First-principles data

r2SCAN+U run on Sr2Mn(PO4)(P2O7) in P21/c finished: Pugh's ratio B/G = 1.62, longitudinal elastic wave velocity (vl) = 5.67 km s⁻¹, transverse speed of sound = 3.30 km s⁻¹, mean sound speed = 3.66 km s⁻¹, Debye temperature (ΘD) = 468 K, κph,min = 1.3 W/m·K
r2SCAN+rVV10 run on K2Mg(CO3)2·4H2O in P21/c finished: hull distance = 0.0 meV atom⁻¹, cohesion energy = 4.46 eV per atom, mass density = 2.14 g/cc; vs measured: density = 2.01 g/cm³ (baylissite)
r2SCAN+rVV10 run on Sr3Pb3SnS8 in R-3m finished: principal component of the electric field gradient at the tin site = -1.03 ×10²¹ V/m², η of the EFG at Sn = 0.00
HSE06 run on CsAu2AsSe4 in I222 finished: theoretical energy gap = 1.52 eV
r²SCAN run on BaNi5Si2 in Immm finished: theoretical energy gap = 0.00 eV
r²SCAN run on Cu2ZnInS4 in I-42m finished: real permittivity ε′ at 633 nm = 3.5, imaginary part of the dielectric constant at a wavelength of 633 nm = 0.95
r²SCAN run on YNiRuSi2 in I-4m2 finished: optical absorption per unit volume of a small spherical particle in water between 400 and 700 nm = 20 μm²/μm³, optical absorption per unit volume of a small spherical particle in water between 700 and 1350 nm = 5.5 μm²/μm³
r²SCAN run on Mg2IrIn in P63/mmc finished: imaginary part of the dielectric constant due to interband transitions at 0.5 eV = 56, imaginary part of the dielectric constant due to interband transitions at 0.75 eV = 39, imaginary part of the dielectric constant due to interband transitions at 1 eV = 23, imaginary part of the dielectric constant due to interband transitions at 1.25 eV = 14, imaginary part of the dielectric constant due to interband transitions at 1.5 eV = 13, imaginary part of the dielectric constant due to interband transitions at 2 eV = 15
r²SCAN run on Ba2RuOF6 in Cc finished: ⟨V_Bader⟩(Ba) = 23.2 Å3, ⟨V_Bader⟩(Ru) = 10.7 Å3, ⟨V_Bader⟩(O) = 12.2 Å3, ⟨V_Bader⟩(F) = 14.3 Å3
r2SCAN shifted to the HSE06 gap run on Li3Ta7O19 in P63/m finished: refractive index extrapolated to infinite wavelength = 2.13, electronic contribution to the dielectric constant = 4.55, refractive index at a wavelength of 589 nm = 2.19, long-wavelength birefringence = 0.047, Δn(589 nm) = 0.057, Abbe's number = 28
r²SCAN run on Sc2CuAs in P21/m finished: elastic modulus c46 = 4.7 GPa
r2SCAN+U run on Cu2MnO4 in Fdd2 finished: average spin moment per Mn atom including induced moments = 4 μ_B
r2SCAN+rVV10 run on La2NI2F in Ibam finished: mean atoms-in-molecules (AIM) charge on La = 1.96 e, mean atoms-in-molecules (AIM) charge on N = -1.66 e, mean atoms-in-molecules (AIM) charge on I = -0.71 e, mean atoms-in-molecules (AIM) charge on F = -0.84 e
r²SCAN run on La2RhIn8 in P4/mmm finished: V/N = 25.2 Å³ per atom; vs measured: volume = 24.77 Å³/atom (293 K, diffraction)
r2SCAN+rVV10 run on C14H14N4O6 in P-1 finished: electron effective mass m* = 2.60 mₑ
r²SCAN run on NaGaGe2O6 pyroxene finished: ⟨V_Bader⟩(Na) = 8.1 Å3, ⟨V_Bader⟩(Ga) = 7.1 Å3, ⟨V_Bader⟩(Ge) = 7.5 Å3, ⟨V_Bader⟩(O) = 14.0 Å3